Simulation summary

Task: estimate the SOGGA result for Ta2PtAl3 (P63/mmc).
Answer: density of states within about 0.4 eV of the Fermi level 0.384 states/eV per atom

Task: estimate the GGA-PBEsol result for a zirconium-for-neptunium substitution in cubic Laves phase NpIr2 (1 in 8).
Answer: lattice constant a 7.434 Å, mean distance from the doped site to its 16 nearest neighbours 3.111 Å and change in volume per atom -0.756 %

Q: What does GGA-PBEsol give for AuAg2Sn (I-4m2) (remark: without LO-TO splitting)?
A: The top optical phonon is 144 cm-1.

Q: What does r2SCAN+D3(BJ) give for Sc5PtPd2 (Fmmm)?
A: The density of states within about 0.4 eV of the Fermi level is 1.026 states/eV per atom.

Q: What does HISS give for SrYCuS3 (P21/m) (remark: doubtful)?
A: The hole mass (harmonic mean over directions) is 0.953 m_e.

Q: What does PBEsol+D3 give for the (0001) surface of Cs3Bi2Cl9 (P321) (9.4 Å film)?
A: The ionization energy is 6.34 eV.

Task: estimate the optB88-vdW result for a (10-10)-oriented surface of PtAl4Si (R-3m) (3.7 Å film) (remark: doubtful: it includes the strain energy of another functional's geometry).
Answer: surface energy 1.32 J/m2

Task: estimate the DSH result for Te substituting for S (next to 3 Cu and 1 Si) in Cu2SiS3 (Cmc21) (1 in 18).
Answer: computed widest gap near the Fermi level 2.663 eV and computed gap between filled and empty levels 2.663 eV
Experiment gives undoped Cu2SiS3 (Cc) a band gap of 2.56 eV (powder).